First-principles data

Task: estimate the LDA result for HfV2IrO8 (C2/m).
Answer: magnetization M 0.00 μB per atom

Task: estimate the PET-MAD-S 1.6 (machine-learned potential) result for cubic Au1 Ge1 Li2 (F-43m, cubic) (remark: without LO-TO splitting).
Answer: maximum zone-center phonon frequency (no LO-TO splitting) 380 cm-1

Q: What does BKS (force field) give for hexagonal silica (SiO2) (P6_222, hexagonal) (ε_biax = +1% in the (0001) plane)?
A: The strain energy is 1.336 meV per atom and the average in-plane stress (tensile positive) is 1.548 GPa.

Task: estimate the EAM (force field) result for tetragonal Au2 Fe1 Ni1 (P4/mmm, tetragonal) (remark: not the ground state).
Answer: shear modulus (VRH average) 40.11 GPa, E_VRH 110.3 GPa, single-crystal elastic constant C11 198.6 GPa, single-crystal elastic constant C12 134.0 GPa, single-crystal elastic constant C13 135.8 GPa and single-crystal elastic constant C33 149.4 GPa

Q: What does PBEsol give for rhombohedral zinc zirconate (ZnZrO3) (R3c, rhombohedral)?
A: The unit-cell edge length a is 5.289 Å, the c-axis length is 14.34 Å, the D_calc is 5.870 g cm⁻³ and the mean nearest-neighbour distance is 2.008 Å.

Q: What does PET-OMAD-S (machine-learned potential) give for cubic Mo6 Pt1 Si1 (Pm-3, cubic) (remark: without LO-TO splitting)?
A: The maximum zone-center phonon frequency (no LO-TO splitting) is 318 cm-1.

Task: estimate the PET-OMat-S+D3(BJ) (machine-learned potential) result for rhombohedral In2 S1 Se1 (R3m, rhombohedral).
Answer: cell volume per atom 27.7 Å^3/atom

Task: estimate the revPBE result for Nb6CN5 (P2/m).
Answer: E_form -0.99 eV atom⁻¹

Q: What does PBE+D3(BJ) give for monoclinic Cl2 N2 Nb1 W1 (Cm, monoclinic) (ε_biax = +1.2% in the (100) plane)?
A: The calculated energy gap is 0.00 eV.

Q: What does PBE give for monoclinic Ge1 N2 O1 Si1 (Cc, monoclinic) (remark: doubtful)?
A: The hole effective mass mh* harmonically averaged over directions is 5.601 m_0.

Q: What does SCAN give for rhombohedral Cu7 Mo6 (R-3m, rhombohedral) (remark: doubtful: it includes the strain energy of another functional's geometry)?
A: The E_form is 0.20 eV atom⁻¹.

Q: What does PBEsol give for CuAu-ordered InGaSb2 (P-4m2, tetragonal) (uniaxial [100] strain of -2.4%) (remark: without LO-TO splitting)?
A: The maximum zone-center phonon frequency (no LO-TO splitting) is 208 cm-1.

Task: estimate the r2SCAN result for Sn7Si (P3m1) (-0.75% biaxial strain in the (10-10) plane).
Answer: strain energy 1.182 meV per atom and average in-plane stress (tensile positive) -0.768 GPa

Task: estimate the LDA+U result for NiPS3 (C2/m) (+1% biaxial strain in the (001) plane).
Answer: magnetization M 0.00 μB per atom

Q: What does PBEsol give for rhombohedral Al1 Ga1 Mg1 O4 (R3m, rhombohedral) (at a pressure of 3 GPa)?
A: The hole effective mass mh* harmonically averaged over directions is 1.044 m_0.

Q: What does r2SCAN give for orthorhombic Ba1 F6 Te1 (Fdd2, orthorhombic) (uniaxial [010] strain of -2%)?
A: The me* is 3.44 m_0.

Q: What does r2SCAN give for cubic Cu3 Pt1 (Pm-3m, cubic) (remark: doubtful)?
A: The avg. Fermi velocity vF is 5.682 10⁵ m/s.

Q: What does PBE give for monoclinic Al1 N4 Sc2 Y1 (Pm, monoclinic) (using the YGa2AlN4 cell parameters)?
A: The hole effective mass mh* harmonically averaged over directions is 1.614 m_0.

Task: estimate the PBE result for Sr2PbTiO6 (I4/m).
Answer: E_form -2.39 eV atom⁻¹

Q: What does MS2 give for monoclinic As4 La1 Ru4 Y1 (C2/m, monoclinic)?
A: The N(E) within ~0.2 eV of EF is 0.388 states/eV per atom.

Task: estimate the WC result for monoclinic Mg1 O4 Sn2 Zn1 (Pm, monoclinic).
Answer: calculated energy gap 1.42 eV

Task: estimate the GFN1-xTB (tight binding) result for orthorhombic Al1 As3 Ga2 (Imm2, orthorhombic) (ε_biax = +0.75% in the (001) plane).
Answer: strain energy 0.644 meV per atom and average in-plane stress (tensile positive) 0.596 GPa

Task: estimate the PBEsol result for orthorhombic strontium hafnate (SrHfO3) (Imma, orthorhombic) (uniaxial [100] strain of -1%).
Answer: cell volume per atom 13.4 Å^3/atom

Q: What does PBEsol give for Co (Im-3m)?
A: The N(E) within ~0.2 eV of EF is 1.505 states/eV per atom, the avg. Fermi velocity vF is 3.111 10⁵ m/s, the spin polarisation near the Fermi level is -80.93 % and the highest spin magnetic moment among all atomic sites is 1.697 μ_B.
Experimentally, Co (Im-3m) has an ordered moment of 1.7 μB (film, for Co).